First-principles data

- C2N2O2Sn (P-1): rev-vdW-DF2 mean atomic volume 15 Å^3/atom
- PdGe (P63/mmc): HSE mean atomic volume 17 Å^3/atom; vs experiment: PdGe (Pnma): volume 15.75 Å³/atom (diffraction)
- AlO4W (Cm): r²SCAN mean atomic volume 10 Å^3/atom; vs experiment: AlO4W (C2/m): volume 9.78 Å³/atom (diffraction)
- CdGeMg2S4 (Cm), (001) plane strained biaxially by +2%: rev-vdW-DF2 mean atomic volume 20 Å^3/atom
- AlRbS2 (Ama2): GGA-PBEsol mean atomic volume 31 Å^3/atom
- CoNb2Ni3 (Cmmm): GGA-PBEsol mean atomic volume 13 Å^3/atom
- C2N2Te2Zn (C2/m), at a pressure of 0.5 GPa: LDA+U mean atomic volume 20 Å^3/atom
- AgAu6Nb (C2/m), -1.2% uniaxial deformation along [001]: PET-MAD-S 1.6 (machine-learned potential) mean atomic volume 18 Å^3/atom
- SbInPAs (R3m), at 1 GPa: rev-vdW-DF2 mean atomic volume 29 Å^3/atom
- AlBaBr6 (Fm-3m): MS-B86bl mean atomic volume 47 Å^3/atom
- CGeSi (Ima2): r2SCAN+D3(BJ) mean atomic volume 13 Å^3/atom
- TaWSi4 (P4/nmm): MACE-MPA-0 (machine-learned potential) mean atomic volume 14 Å^3/atom
- Ga2In3N7Sc2 (I4mm), at a pressure of 2 GPa: PET-OMat-S (machine-learned potential) mean atomic volume 12 Å^3/atom
- As2B5P2Sb (R3m): r²SCAN mean atomic volume 14 Å^3/atom
- PtS6Te2 (C2/m), +1.5% uniaxial deformation along [010]: rev-vdW-DF2 mean atomic volume 23 Å^3/atom
- HgB2C8N8 (P-3m1), at 1.5 GPa: HSE06+D3 mean atomic volume 16 Å^3/atom